* IrHf2 in I4/mcm, #140: PBEsol+SOC N(E) within ~0.4 eV of EF 0.956 states/eV per atom
* Al2Ga2P3As in P3m1, #156, P_Al^{×} center (next to 4 P), 32 atoms per supercell, pure elements as reference: PET-OMat-S (machine-learned potential) energy of formation 2.71 eV
* rock salt ZnO(110) surface in Fm-3m, #225, slab thickness = 6.0 Å: HSE03 calculated minimum direct band gap 1.302 eV; vs experiment: bulk ZnO (P63mc): band gap = 3.4 eV (0 K)
* PdCuIn4 in I422, (100) surface, 9.9 Å film: HSE06 (remark: doubtful) N(E) within ~0.2 eV of EF 0.353 states/eV per atom
* InIr2U2 in P4/mbm, #127: rVV10 N(E) within ~0.2 eV of EF 2.058 states/eV per atom, spin polarisation near the Fermi level 53.57 %, largest local magnetic moment (spin contribution) 1.402 μ_B
* GaAl3Lu4C4 in Cm, #8: r2SCAN N(E) within ~0.4 eV of EF 0.115 states/eV per atom, isotropic shear modulus μ (Hill approximation) 92.83 GPa, isotropic Young's modulus in the Voigt–Reuss–Hill (VRH) scheme 219.1 GPa, LuAlC–LuGaC mixing energy (Cmcm endmembers as reference) -1.369 meV/atom, isotropic Poisson ratio (VRH) 0.180, vL (polycrystal) 5.399 km/s
* Ti2NbSi2C5 in P3m1, #156: HSE06 N(E) within ~0.4 eV of EF 0.267 states/eV per atom
* Co3Si(100) surface in I4/mmm, #139, slab thickness = 7.1 Å: EV93 N(E) within ~0.2 eV of EF 1.156 states/eV per atom, spin polarisation near the Fermi level -59.80 %, largest local magnetic moment (spin contribution) 1.798 μ_B
* AgZrHf(100) surface in I4mm, #107, slab thickness = 8.0 Å: HSE06 N(E) within ~0.2 eV of EF 0.703 states/eV per atom
* GaNbZr in I4/mmm, #139: r2SCAN+SOC N(E) within ~0.4 eV of EF 0.753 states/eV per atom
* MgFe4Rh5 in P4/mmm: PBEsol lowest optical-branch frequency at the BZ center (negative for an imaginary mode) 72.31 cm^-1
* ZnV2O6 in C2: r2SCAN median optical transition energy 5.869 eV
* Ba4PbSn3O12 in Im-3m, neutral Li interstitial, 40-atom cell, from the pure elements: MS0 (remark: doubtful: it includes the strain energy of another functional's geometry) energy of formation -0.31 eV
* CoFe5Ti7 in Cm, #8: EAM (force field) transverse elastic wave velocity in the polycrystal 3.101 km/s, θD from elastic constants 425.3 K
* CoLaN3(100) surface in P-1, #2, slab thickness = 8.1 Å: HISS+SOC calculated VBM–CBM gap 2.02 eV
* Pd9Cr2Sc in P4/mmm, #123, Cr_Pd^{×} center (site 3 of 4), 48-atom simulation cell: PBEsol (remark: not the ground state) N(E) within ~0.4 eV of EF 0.987 states/eV per atom, spin polarisation near the Fermi level 49.09 %, M_tot per cell 25.06 μ_B, largest local magnetic moment (spin contribution) 2.874 μ_B
* W3NbSSe7 in Pm, #6, Se_W^{×} center (site 2 of 3), 24-atom simulation cell: HISS N(E) within ~0.4 eV of EF 0.332 states/eV per atom
* CoRh5 in P-3m1, #164: PBEsol lowest optical-branch frequency at the BZ center (negative for an imaginary mode) 75.66 cm^-1
* In2Pd7Ba3, (100) thin film, about 14 Å thick, orientation given in the ordered crystal's axes, with aluminum in place of the outermost indium: HSE06 (remark: doubtful: a label or description may not fit the structure that was computed) N(E) within ~0.2 eV of EF 0.378 states/eV per atom
* Ga2CoZr in Cmcm, #63: HSE06 (remark: doubtful: it includes the strain energy of another functional's geometry) E_form -0.44 eV/atom
* CaSi3 in I4/mmm, #139, Bi_Si center (site 2 of 2), 1 out of 48: r2SCAN+D3(BJ)-ATM ΔE_sub 0.86 eV
* MoZr2Si2 in P4/mbm, #127, C_Si center, 1 out of 12: r2SCAN+SOC ΔE_sub 1.99 eV
* ZnNi3La2Si4 in P-4m2, #115, Si_Ni^{×} center (4-fold site), 30-atom simulation cell: BEEF-vdW N(E) within ~0.4 eV of EF 0.370 states/eV per atom
* h-GaTe: N12-SX calculated largest Eg near the Fermi energy 0.921 eV, calculated highest occupied to lowest unoccupied eigenvalue gap 0.921 eV; vs experiment: GaTe (P63/mmc): smallest direct gap = 1.45 eV (film, optical transmission)